Computed values

| Compound | Space group | Functional | Result | expt. |
|---|---|---|---|---|
| LuNa3I6 | C2, monoclinic | HSE06 | theoretical E_g^dir 4.46 eV | - |
| LiFe2TiO6 | P1 | r2SCAN+U | theoretical E_g^dir 0.82 eV | - |
| CuBiOS | P4/nmm, tetragonal | HSE06 | theoretical E_g^dir 1.63 eV | band gap 1.07 eV (powder, infrared diffuse reflectance) |
| LaYCu2Se4 | P3m1 | r2SCAN | theoretical E_g^dir 1.69 eV | - |
| LiSrNbO4 | I-4 | HSE06 | theoretical E_g^dir 6.50 eV; volumetric mass density 4.06 g cm⁻³; energy relative to competing phases 51 meV per atom | - |
| Li6AsF3 | P-3 | HSE06 | theoretical E_g^dir 1.62 eV | - |
| FeHfCl6 | P-31c | r2SCAN+U+rVV10 | theoretical E_g^dir 3.04 eV | - |
| Sc2KF7 | Cmmm, orthorhombic | r2SCAN | theoretical E_g^dir 6.59 eV | - |
| Ba5PbP2 | C2/c | HSE06 | theoretical E_g^dir 0.55 eV | - |
| VFeK2F6 | Fm-3m, cubic | HSE06 | theoretical E_g^dir 3.43 eV | - |
| orthorhombic CuGeO3 | Pmma, orthorhombic | r2SCAN | theoretical E_g^dir 1.98 eV | CuGeO3 (dehydrated dioptase type, R-3): band gap 3.47 eV (powder, 300 K, UV-VIS reflectance) |
| NaF | P6_3/mmc, hexagonal | HSE06 | theoretical E_g^dir 7.66 eV; volumetric mass density 2.31 g cm⁻³; energy relative to competing phases 41 meV per atom | NaF (Fm-3m): band gap 11.5 eV (approximate value); NaF (cubic, Fm-3m): density 2.79 g/cm³ (single crystal, 298 K) |
| AcICl3 | P21/m | HSE06 | theoretical E_g^dir 2.29 eV | - |
| Al2Sc2CO4 | R3m, rhombohedral | HSE06 | theoretical E_g^dir 2.94 eV | - |
| half-Heusler MgLiSb | - | r2SCANh | theoretical E_g^dir 2.59 eV; bandgap calculated with spin–orbit coupling (SOC) 1.54 eV; volumetric mass density 3.53 g cm⁻³; energy relative to competing phases 218 meV per atom | - |
| YHO | Pnma, orthorhombic | HSE06 | theoretical E_g^dir 4.72 eV | - |
| Rb2N3I | P4/mbm, tetragonal | HSE06 | theoretical E_g^dir 5.36 eV | - |
| P2Te2O9 | Cc, monoclinic | HSE06 | theoretical E_g^dir 5.09 eV; bandgap calculated with spin–orbit coupling (SOC) 4.95 eV | band gap 4.3 eV |
| Li2LaCuAs2 | P3m1 | HSE06 | theoretical E_g^dir 1.32 eV | - |
| Bi3Ba2F13 | I4mm, tetragonal | HSE06 | theoretical E_g^dir 6.36 eV | - |
| MgNaP | P-43m, cubic | HSEsol | theoretical E_g^dir 2.47 eV; volumetric mass density 2.05 g cm⁻³; energy relative to competing phases 30 meV per atom | - |
| La2NaKO4 | I-4m2, tetragonal | HSE06 | theoretical E_g^dir 5.00 eV | - |
| ZnSiO3 ilmenite | - | HSE06 | theoretical E_g^dir 6.17 eV | - |
| alpha-SeO2 | - | HSE06 | theoretical E_g^dir 5.34 eV | - |